First-principles data

trigonal SrPtWO₆ [P312], (112̄0) face, 10.5 Å film by HSE06 (remark: doubtful: a missing or small moment may come from starting with too little spin, or none) -> ionisation energy 6.80 eV
WSSe [Pnnm], sheet, 2 layers by mTASK -> ionisation energy 5.09 eV
orthorhombic LiBi₃O₄At₂ [Amm2], (110) face, 5.9 Å film by r2SCAN+D3(BJ) -> ionisation energy 4.67 eV
RhSbSe₄, P-on-Se substitution (P(Se)) (next to 1 Rh and 2 Sb) in a sheet, 1 in 24 by HISS (remark: doubtful) -> ionisation energy 6.39 eV
monoclinic CaBi₂O₄ [C2/m], (001) face, 18.3 Å film by LDA -> ionisation energy 5.86 eV
CaMgSbI, 2D sheet by sX-LDA -> ionisation energy 5.62 eV
tetragonal Ag₂AlBO₄ [I4̄], (100) face, 7.2 Å film by r2SCAN+rVV10 -> ionisation energy 5.73 eV
monoclinic SrInClBr₂ [P2₁/m], (010) face, 11.8 Å film by r2SCAN -> ionisation energy 5.85 eV
orthorhombic AgInSe₂, (100) face, 14.6 Å film by rMS-RPBEl -> ionisation energy 5.44 eV
orthorhombic Hg₅Se₃Te₂ [Imm2], (010) face, 11.1 Å film by r2SCAN+D4 -> ionisation energy 5.22 eV
orthorhombic GaAl₄P₂As₃ [Imm2], (100) face, 7.9 Å film by HSE12 -> ionisation energy 6.05 eV
orthorhombic MgCdHg₃Te₅ [Imm2], (010) face, 9.2 Å film by PBEsol -> ionisation energy 5.14 eV
monoclinic Bi₂Ge₂O₇ [C2/m], (110) face, 11.3 Å film by r2SCAN -> ionisation energy 6.39 eV
monoclinic CuIrS₂ [C2/m], (100) face, 11.7 Å film by optB86b-vdW -> ionisation energy 4.21 eV
Li2SnF6 [P42/mnm], (001) surface, 9.2 Å film by HSE06 -> ionisation energy 10.42 eV
monoclinic K₂PbSSe [P2₁/m], (010) face, 4.3 Å film by HISS -> ionisation energy 4.66 eV
hexagonal BaCuBi [P6̄m2], (112̄0) face, 9.3 Å film by r2SCAN -> ionisation energy 3.23 eV
monoclinic Sr₄BiBr₅ [C2/m], (010) face, 9.2 Å film by HSE06 -> ionisation energy 4.06 eV
BaAu2SnS4 [I222], (010) surface, 3.8 Å film by HSE06 -> ionisation energy 6.42 eV
CdClI, 2D sheet by PBEsol -> ionisation energy 6.39 eV
orthorhombic CsPbI₃ [Cmcm], (100) face, 9.4 Å film by HSE06 -> ionisation energy 5.94 eV; vs expt.: CsPbI3 (orthorhombic perovskite, Pnma): ionisation energy 6.25 eV (film, UPS with fitted band onset)
hexagonal KInO₂ [P6₃/mmc], (112̄0) face, 6.6 Å film by r2SCAN -> ionisation energy 4.50 eV
orthorhombic Ca₂MgS₃ [Immm], (100) face, 11.6 Å film by LDA -> ionisation energy 4.82 eV
monoclinic GeO₂ [C2/m], (110) face, 11.3 Å film by PBEsol -> ionisation energy 7.16 eV